Computed values

Ti2NbMo5 in C2/m by r2SCAN → mean atomic volume 15.9 Å3/atom
Sr₂OI₂ in Ibam, +1% biaxial strain in the (100) plane by PBEsol → mean atomic volume 30.8 Å3/atom; vs lab value: unstrained Sr2OI2 (Ibam): volume 31.09 Å³/atom (173 K, diffraction)
Sc₂RhPd in Fm-3m by SCAN → mean atomic volume 17.0 Å3/atom
Ga₄AlP₂Bi₃ in R3m by LDA → mean atomic volume 26.0 Å3/atom
Sc3As2S in P-3m1, +3.6% biaxial strain in the (0001) plane by HSE06 → mean atomic volume 20.4 Å3/atom
ordered In₀.₇₅Al₀.₂₅As₀.₇₅Sb₀.₂₅ in Pmm2, at 1 GPa by LDA → mean atomic volume 27.1 Å3/atom
PtAg₃ in Pm-3m by PBEsol → mean atomic volume 16.1 Å3/atom
Ta₅VC₃ in P3m1 by r²SCAN+D3(BJ)-ATM → mean atomic volume 13.3 Å3/atom
Ba2AlGa3Se8 in Pm by r2SCAN → mean atomic volume 29.4 Å3/atom
VCoGe in P63/mmc, -2.4% biaxial strain in the (0001) plane by LDA → mean atomic volume 11.4 Å3/atom
ordered Cd₀.₆Hg₀.₄S₀.₂Se₀.₈ in R3m by PBEsol → mean atomic volume 27.7 Å3/atom
VMoP₂ in Imm2 by r2SCAN → mean atomic volume 13.8 Å3/atom